HSE06@PBE run on alpha-aluminium sulphide [#169], +1% (0001) biaxial strain finished: theoretical minimum direct band gap = 4.295 eV [measured: unstrained Al2S3 (α, P61): band gap 4.1 eV (300 K)]
HSEsol run on PbCs4Cl6 [#167], -2.4% (11-20) biaxial strain finished: theoretical band gap = 5.10 eV [measured: unstrained PbCs4Cl6 (R-3c): optical gap 4.37 eV (optical absorption)]